First-principles data

According to r²SCAN+D4, rhombohedral Al4O3(AsO4)2 (R32, No. 155) (temperature: 300) has a κ_L,c(300 K) from DFT (r2SCAN) + phonon BTE of 6.56 W/m-K.
At the DFT-HSE06 level, hexagonal GdCuO2 (P63/mmc, No. 194) (temperature: 300) shows a Γ_4ph/Γ_total of heat-carrying modes (300 K, BTE, HSE06) of 9.3 % and a phonon mean free path at which the normalized cumulative κ_L reaches 0.5 (BTE with HSE06, T = 300 K) of 158.9 nm.
According to DFT-r2SCAN, Cu7MgGe8O24 (P2/m) (temperature: 300) (remark: without scattering by spins) has a r2SCAN-BTE orientationally averaged lattice thermal conductivity at room temperature in the isotopically pure limit of 7.08 W/m-K.
According to DFT-r2SCAN, orthorhombic LiTiNbO5 (Cmc21, No. 36) has a compression modulus of 136 GPa.
In the lab, Cs2O (R-3m) shows a volume of 33.10 Å³/atom (diffraction). At the r²SCAN+rVV10 level, cubic Cs2O (Pn-3m, No. 224) shows an average volume per atom of 43.0 Å³/atom.
At the HSE06+D3 level, orthorhombic TlTiTaO5 (Pnma, No. 62) shows a formation energy per atom of -2.62 eV/atom.
At the HSE06, on the structure from r²SCAN+U, of the electrons alone, at long wavelengths level, tetragonal CuBe4O5 (P-4m2, No. 115) shows an optical refractive index of 1.857 and a birefringence of 0.003.
According to DFT-r2SCAN, monoclinic KSbS2 (C2/c, No. 15) has a r2SCAN-calculated ε_inf of 5.32.